Simulation summary

r²SCAN gives SrAg4Ga8 intermetallic (I4/mmm) a density of 7.38 g/cm³, an energy above competing phases of 96 meV/atom, a cohesive energy of 2.86 eV/atom and a states at Fermi level of 0.30 per eV per atom.
r²SCAN gives the scandium nickel arsenide ScNi3As2 (C2/m) a density of 7.40 g/cm³, an energy above competing phases of 6 meV/atom, a cohesive energy of 4.64 eV/atom and a states at Fermi level of 0.52 per eV per atom.
derived from a search for surface states (r2SCAN) predicts that Ho3TaO7 (C2221) (remark: 4f levels left out) has a share of the crystal's semilocal gap that the face keeps of 97 %.
r²SCAN gives the (101) facet of Mg8AlSb7F40 (P1) a surface energy of 0.47 J/m2.
r2SCAN+U+rVV10 predicts that the (001) facet of CuAs2O6 (C2/m) (remark: may be polar) has a surface energy of 1.56 J/m2.
r²SCAN gives NaAg5 intermetallic (P6/mmm) a density of 7.57 g/cm³, an energy above competing phases of 40 meV/atom, a cohesive energy of 2.57 eV/atom and a states at Fermi level of 0.27 per eV per atom.
HSE06 gives the lutetium tantalum oxide Lu3TaO7 (C2221) a calculated band gap of 5.05 eV.
r²SCAN gives Na2SO3 (P-3) (no spin) a volume of 13.0 Å³/atom. In experiments on Na2SO3 (P-3), the volume is 13.10 Å³/atom (diffraction).